DFT results

Sb substituting for Te (site 2 of 3) in Ga2TeSe (Cm) (1 in 9) was studied in r²SCAN+D3(BJ), where its calculated largest eigenvalue gap in the neighborhood of the Fermi level equals 0.770 eV and its calculated energy separation between the highest filled and lowest empty states equals 0.000 eV. As measured, GaTe0.5Se0.5 (alloy, monoclinic, C2/m) has a band gap of 1.8 eV (nanostructure, photoluminescence).
Within PBE+D3, a Cl_O center (site 2 of 3) in Mg3Zn2HgO6 (C2) (substitution level 1/18) is found to have a calculated largest eigenvalue gap in the neighborhood of the Fermi level of 0.945 eV and a calculated energy separation between the highest filled and lowest empty states of 0.000 eV.
Ga2AlP2As (P3m1) was studied in DFT (PBEsol), where its calculated largest eigenvalue gap in the neighborhood of the Fermi level equals 1.376 eV and its calculated energy separation between the highest filled and lowest empty states equals 1.376 eV.
Ba2LaSbO6 (R-3) was studied in DFT (PBE), where its calculated largest eigenvalue gap in the neighborhood of the Fermi level equals 3.849 eV and its calculated energy separation between the highest filled and lowest empty states equals 3.849 eV.
Within DFT (LDA), SnGa4Se7 (Pc) is found to have a calculated largest eigenvalue gap in the neighborhood of the Fermi level of 1.586 eV and a calculated energy separation between the highest filled and lowest empty states of 1.586 eV. As measured, it has a band gap of 2.55 eV (monoclinic, single crystal).
Within PBE0, SrFe2P4O14 (P-1) (remark: not the ground state) is found to have a calculated largest eigenvalue gap in the neighborhood of the Fermi level of 4.501 eV, a calculated energy separation between the highest filled and lowest empty states of 4.501 eV and a maximum site-projected spin moment of 4.104 μB.
Within r²SCANh, Sc4HfZrO10 (Pm) is found to have a calculated largest eigenvalue gap in the neighborhood of the Fermi level of 6.055 eV and a calculated energy separation between the highest filled and lowest empty states of 6.055 eV.
Within LAK, GeSi2N4 (Cc) is found to have a calculated largest eigenvalue gap in the neighborhood of the Fermi level of 4.458 eV and a calculated energy separation between the highest filled and lowest empty states of 4.458 eV.